DFT results

Y2Ir2In (Immm) by DFT-r2SCAN -> dip position in the reflection spectrum 520 nm, reflectance R(λ_dip) 40 %
Bi2ScIrO8 (Cmmm) by DFT-r2SCAN -> occupation n_5d per Ir atom 6.4, normalized first moment of the occupied Ir 5d projected density of states about EF -4.25 eV, occupation n_2p per O atom 4.9, normalized first moment of the occupied O 2p projected density of states about EF -3.91 eV
Ba3CuTc2O9 (C2/m) by DFT-r2SCAN -> average volume per atom 13.3 A^3/atom
AuAlSe2 (P21/m) by r2SCAN+rVV10 -> unscreened Drude ħω_p 1.53 eV, unscreened plasma energy (minimum over polarisation directions) 0.17 eV, lowest plasmon frequency 14.98 eV, total solar absorptance of an opaque surface 71 %, luminous transmittance of a 10 nm thick film 76 %, spectral extent of optical hyperbolicity 0.05 eV
MgHf4In5 (P4/mmm) by DFT-r2SCAN -> occupation n_5d per Hf atom 3.1, normalized first moment of the occupied Hf 5d projected density of states about EF -1.80 eV, occupation n_5s per In atom 1.1, normalized first moment of the occupied In 5s projected density of states about EF -6.20 eV, occupation n_5p per In atom 2.4, normalized first moment of the occupied In 5p projected density of states about EF -3.15 eV
L10 AgAu (P4/mmm) by DFT-r2SCAN -> electric field gradient Vzz at Ag -2.46 ×10²¹ V/m², EFG asymmetry (Ag) 0.00
NiAl12 (Im-3) by DFT-r2SCAN -> average Bader charge of Ni -1.99 e, average Bader charge of Al 0.17 e
CsTlZnBr4 (P21/m) by r2SCAN+rVV10 -> conduction-band effective mass 0.72 m₀
PdRhO4 (Fdd2) by DFT-r2SCAN -> nearest-neighbour Rh–O distance 1.94 angstrom, nearest-neighbour Pd–O distance 1.99 angstrom
Sr5In4Al (P4/mmm) by DFT-r2SCAN -> dip position in the reflection spectrum 570 nm, reflectance R(λ_dip) 53 %
BaZnF6 (R-3m) by DFT-r2SCAN -> bulk modulus 56 GPa
K3Ag2NiCl8 (P-3m1) by r2SCAN+U+rVV10 -> calculated energy gap Eg in the insulating spin channel 2.45 eV
gillespite-type CaCrSi4O10 by r2SCAN+U -> AFM–PM transition temperature TN 0.76 K, magnetic transition temperature from mean-field theory (MFT) 1.1 K, Curie–Weiss temperature -1.6 K, spin-wave bandwidth 0.16 meV, largest spin-wave velocity 0.087 km/s, min. magnon speed 0.07 km/s
BaBi6O4(PO4)4 (P-1) by r2SCAN shifted to the HSE06 gap -> refractive index at 589 nm in a direction 32° from the b axis 2.02, refractive index at 589 nm for light polarized nearly perpendicular to the ab plane 2.07, refractive index at 589 nm in a direction 53° from the a axis 2.07
scheelite-type AgIO4 by DFT-r2SCAN -> B/G 3.55, vl 3.52 km/s, transverse acoustic velocity 1.59 km/s, vm 1.80 km/s, Debye temperature θD 221 K, κL,min 0.64 W m-1 K-1
W7Mo (Im-3m) by DFT-r2SCAN -> occupation n_5d per W atom 4.9, normalized first moment of the occupied W 5d projected density of states about EF -3.22 eV, occupation n_4d per Mo atom 5.2, normalized first moment of the occupied Mo 4d projected density of states about EF -3.16 eV
NaPbLaCl6 (P-31c) by r2SCAN+rVV10 -> occupation n_3p per Cl atom 5.5, occupied Cl 3p band center relative to the valence band maximum -1.63 eV
C4H5N2O3P (P21/c) by r2SCAN+rVV10 -> average volume per atom 10.2 A^3/atom; vs expt.: volume 10.90 Å³/atom (293 K, diffraction)
PdIr2O6 (P321) by DFT-r2SCAN -> occupation n_4d per Pd atom 8.0, occupied Pd 4d band center relative to the valence band maximum -4.54 eV, occupation n_5d per Ir atom 6.7, occupied Ir 5d band center relative to the valence band maximum -3.84 eV, occupation n_2p per O atom 4.8, occupied O 2p band center relative to the valence band maximum -5.02 eV
RhO (P42/mmc) by DFT-r2SCAN -> volume magnetization μ0M 0.081 T, spin polarisation P(EF) -6 %
FeSn3Se (Pm-3m) by DFT-HSE06 -> calculated bandgap energy 0.85 eV
Ta2RuRh (I4/mmm) by DFT-r2SCAN -> imaginary part of the interband dielectric function at 3 eV 24, imaginary part of the interband dielectric function at 5 eV 13
MgNb2Co2 (P4/mbm) by DFT-r2SCAN -> Nb-4d N(EF) per eV per Nb atom 0.52, Co-3d N(EF) per eV per Co atom 0.42
Sc3InGa2 (P4/mmm) by DFT-r2SCAN -> resistivity × MFP, worst axis 28.7 ×10⁻¹⁶ Ω m²
C12H6Br4O4S (C2/c) by r2SCAN+rVV10 -> occupation n_3p per S atom 1.6, occupied S 3p band center relative to the valence band maximum -7.37 eV, occupation n_4p per Br atom 5.0, occupied Br 4p band center relative to the valence band maximum -2.54 eV
Na2SiS3 (P21/c) by DFT-HSE06 -> calculated minimum direct band gap 4.59 eV, calculated band gap in the presence of spin-orbit coupling 4.59 eV
Sc6As3TeS2 (C2/m) by DFT-r2SCAN -> nearest-neighbour Sc–As distance 2.61 angstrom, nearest-neighbour Sc–S distance 2.67 angstrom, nearest-neighbour Sc–Te distance 2.87 angstrom
BaYMnS4 (P-1) by DFT-r2SCAN -> average Bader charge of Ba 1.52 e, average Bader charge of Y 2.04 e, average Bader charge of Mn 1.18 e, average Bader charge of S -1.18 e
CaTi2O5 (Pbam) by DFT-r2SCAN -> conduction-band effective mass 2.40 m₀
Ca4Rh7Bi6 (Im-3m) by DFT-r2SCAN -> Bader volume averaged over Ca sites 13.1 Å3, Bader volume averaged over Rh sites 21.4 Å3, Bader volume averaged over Bi sites 25.9 Å3
Nb4WIr5 (P4/mmm) by DFT-r2SCAN -> occupation n_4d per Nb atom 4.2, normalized first moment of the occupied Nb 4d projected density of states about EF -2.68 eV, occupation n_5d per W atom 4.8, normalized first moment of the occupied W 5d projected density of states about EF -3.24 eV, occupation n_5d per Ir atom 7.9, normalized first moment of the occupied Ir 5d projected density of states about EF -3.29 eV
Rb2AcScS4 (P2/m) by r2SCAN+rVV10 -> n-type DOS effective mass 1.1 m₀, effective density of states at the conduction band edge at 300 K 2.8e+19 cm^-3, CB1–CB2 separation 0.11 eV, hole mass 0.96 m₀, density of states effective mass of holes 1.2 m₀, effective density of states in the valence band at 300 K 3.5e+19 cm^-3